First-principles data

- hafnium tantalum niobium carbide (HfTaNb2C4) in C2/m, no. 12: MACE-MPA-0 (machine-learned potential) ΔE_f -0.72 eV/atom
- WCu in R-3m: SevenNet-l3i5 (machine-learned potential) ΔE_f 0.50 eV/atom
- B5P2As2Sb in I-4m2: PET-OMAD-S+D3(BJ) (machine-learned potential) ΔE_f -0.06 eV/atom
- zirconium titanate in P21, no. 4: LDA ΔE_f -3.80 eV/atom [experimental value: ZrTiO4 (orthorhombic alpha-PbO2 type, disordered, Pbcn): formation enthalpy = -2015 kJ/mol (powder, 298 K, oxide-melt solution calorimetry with tabulated oxide enthalpies)]
- fluorite-type PtSn2: r²SCAN ΔE_f -0.47 eV/atom
- Ga7PSb6 in R3m, no. 160: r²SCAN ΔE_f -0.24 eV/atom
- intermetallic AuInSn in Cm, no. 8: PW91 (remark: doubtful: it includes the strain energy of another functional's geometry) ΔE_f -0.15 eV/atom
- Pb4SSeTe2 in Pmm2, no. 25: optB86b-vdW (remark: doubtful: it includes the strain energy of another functional's geometry) ΔE_f -0.48 eV/atom